Computed values

ulexite (NaCaB<sub>5</sub>O<sub>6</sub>(OH)<sub>6</sub>·5H<sub>2</sub>O)
functional: revTPSS
volume: 8.7 Å³/atom
measured: volume = 8.61 Å³/atom (diffraction)

Ca3 O9 Si2 Zr1 in P2<sub>1</sub>/c, #14
functional: PBE+D3
volume: 13.1 Å³/atom
measured: volume = 13.05 Å³/atom (diffraction)

antifluorite disodium sulfide
functional: revPBE+D3
volume: 22.0 Å³/atom
measured: volume = 23.39 Å³/atom (diffraction)

Th2Se5 in Pbcn
functional: HSEsol
volume: 23.7 Å³/atom
measured: volume = 24.07 Å³/atom (diffraction)

hexaindium heptasulfide in P2<sub>1</sub>/m, #11
functional: vdW-DF3-opt2
volume: 23.1 Å³/atom
measured: volume = 22.86 Å³/atom (diffraction)

carlinite (thallous sulfide)
functional: hybrid DFT (HSE06)
theoretical least direct gap: 1.69 eV
measured: band gap = 1.12 eV (anti-CdI2-type superstructure, optical absorption)

Rh2 Sn1 V1 in I4/mmm, #139
functional: AM05
net moment: 0.28 μB/atom

rubidium tetrachlorocuprate(II) in Cmce, #64
functional: r2SCAN+D4
elastic constant C33: 31.6 GPa
elastic constant C44: 14.5 GPa
elastic constant C66: 5.0 GPa

ferruccite (sodium fluoborate) in Cmcm, #63
functional: r2SCAN+D4
lattice constant a: 6.739 Å
lattice constant b: 6.060 Å
lattice constant c: 6.742 Å
measured: a = 6.842, b = 6.272, c = 6.795 Å (293 K, synchrotron powder XRD, on the paper's own axes)

Pb1 Te3 Tl4 in I4/mcm, #140, using the r2SCAN-rVV10 relaxed structure
functional: hybrid DFT (HSE06)
theoretical least direct gap: 0.37 eV
measured: band gap = 0.19 eV (tetragonal, single crystal, ellipsometry / UV-vis diffuse reflectance)

alpha-caesium antimony chloride in P321, #150, using the r2SCAN-rVV10 relaxed structure
functional: an optimally tuned hybrid with spin-orbit coupling
theoretical band gap: 3.63 eV
measured: optical gap = 2.86 eV (single crystal, 295 K, UV-vis absorption edge)

Cd1 Cs1 Se3 Y1 in Cmcm, #63
functional: r2SCAN0
theoretical band gap: 4.12 eV
measured: optical gap = 2.54 eV (for light along the 11.1 Å axis, at an unstated temperature, by optical absorption, on a single crystal)

mullite-type Bi<sub>2</sub>Fe<sub>4</sub>O<sub>9</sub>
functional: BEEF-vdW
energy of formation: -1.31 eV/atom

caesium bismuth bromide in P-3m1, #164
functional: HSE06+D3
energy of formation: -1.38 eV/atom

Be4Si2O7(OH)2 in Cmc21
functional: hybrid DFT (HSE06)
volume: 9.0 Å³/atom
measured: volume = 8.94 Å³/atom (diffraction)

L21 Cu<sub>2</sub>MnIn
functional: r2SCAN+rVV10
energy of formation: -0.06 eV/atom

GGG in Ia-3d, #230
functional: DFT (r2SCAN)
lattice constant a: 12.386 Å
measured: a = 12.376 Å (garnet, flux grown)

Fe2 Sn1 V1 in Fm-3m, #225
functional: DFT (r2SCAN)
volume: 13.8 Å³/atom
measured: volume = 13.23 Å³/atom (diffraction)

NaBrO3 in P213
functional: PBE+D3
theoretical band gap: 4.54 eV
measured: optical gap = 4.85 eV (single crystal, fundamental absorption, indirect transitions, optical absorption)

brucite magnesium dihydroxide in P-3m1, #164
functional: BLYP
lattice constant a: 3.209 Å
lattice constant c: 5.099 Å
measured: a = 3.147, c = 4.769 Å (brucite)

In4(P2S6)3 in P21/c
functional: vdW-DF3-opt2
volume: 22.3 Å³/atom
measured: volume = 22.39 Å³/atom (diffraction)

Ti<sub>2</sub>AlC MAX phase in P6<sub>3</sub>/mmc, #194
functional: PET-OMat, harmonic, on a structure that the potential relaxed and DFT didn't
remark: without LO-TO splitting
top optical phonon: 648 cm-1

calcium boride in Pm-3m, #221
functional: r2SCANh
bulk modulus: 157 GPa
measured: bulk modulus = 170 GPa (powder, synchrotron XRD in a diamond anvil cell at room temperature)

long-period superstructure epsilon-Cu<sub>3</sub>Sn
functional: r2SCAN+rVV10
volume: 13.8 Å³/atom
measured: volume = 14.27 Å³/atom (293 K, diffraction)